First-principles data

- rutile GeO2 [P42/mnm]: WC directional harmonic mean hole mass ⟨1/mh*⟩⁻¹ 1.228 mₑ
- intermetallic CuCo2Ni [I-4m2, #119]: PBEsol calculated E_gap 0.00 eV
- Cr3GaC2 [P63/mmc]: r2SCAN elastic constant C13 95.57 GPa, elastic constant C33 318.9 GPa, elastic constant C44 106.2 GPa, largest local magnetic moment (spin contribution) 1.881 μB, VRH Poisson's ratio 0.243, speed of sound (longitudinal, polycrystalline) 7.176 km/s
- HfCoNiSi2 (hafnium cobalt nickel silicide) [Cccm, #66]: LDA (remark: doubtful: it includes the strain energy of another functional's geometry) ΔEf -0.83 eV atom⁻¹
- HgBe3S3Te [P3m1]: PET-MAD-S 1.6+D3(BJ) (machine-learned potential) bulk modulus 71 GPa
- VAlF5 [Immm]: PBEsol largest local magnetic moment (spin contribution) 2.582 μB
- intermetallic Nb2Au4Cd3 [P-3m1, #164]: PET-MAD-S 1.6 (machine-learned potential) min. optical phonon freq. at Γ (imag. as negative) 48.27 cm^-1
- intermetallic FePt6Cu [P4/mmm, #123]: PBEsol speed of sound (longitudinal, polycrystalline) 4.522 km/s, polycrystalline transverse sound velocity 2.235 km/s, elastic Debye temperature θD 308.2 K
- intermetallic TaNiGa [Cmcm, #63]: HSE06 near-Fermi-level density of states (DOS, window half-width ≈ 0.2 eV) 0.267 states/eV per atom
- NaUO4 (sodium uranium oxide) [R-3m, #166]: PBEsol cell volume per atom 13.3 Å³/atom; vs experiment: volume 13.28 Å³/atom (diffraction)
- La3AuN3 (lanthanum gold nitride) [P4/mmm, #123], +0.75% uniaxial strain along [100]: HSE03+SOC cell volume per atom 18.4 Å³/atom
- Ga7P5Sb2 [R3m, #160]: SevenNet-l3i5 (machine-learned potential) bulk modulus 63 GPa
- intermetallic MoRh [Pmma, #51]: AM05 (remark: doubtful: it includes the strain energy of another functional's geometry) ΔEf -0.20 eV atom⁻¹
- Mg2Pt4B (magnesium platinum boride) [Cmmm, #65], at 6 GPa: r2SCAN longest B bond length in the first coordination shell 2.080 angstrom, change in cell volume -3.160 %
- ScBiS3 [R3c], -2% biaxial strain in the (0001) plane: B3LYP calculated lowest direct band-gap energy E_dir 2.727 eV
- KLiSn4Cl10 (potassium lithium tin chloride) [I422, #97]: HSE06@PBE calculated E_gap 3.75 eV